DFT results

Calculations on Ba2GdSbO6 double perovskite with r2SCAN meta-GGA yield an average volume per atom of 15.3 Å3/atom.

With PBEsol+D3(BJ), we obtain for BiF3 (P6_3/mmc) (at 10 GPa) an average volume per atom of 11.8 Å3/atom. When BiF3 (Fm-3m) at ambient pressure is measured, the volume is 12.10 Å³/atom (295 K, diffraction).

With r2SCAN meta-GGA, we obtain for K2LaReN4 (I-4) an average volume per atom of 20.1 Å3/atom.

Calculations on Sn2As2Se5 (P-3m1) (ordered, space group P-3m1, 0% unlike pairs) with rev-vdW-DF2 yield an average volume per atom of 24.5 Å3/atom.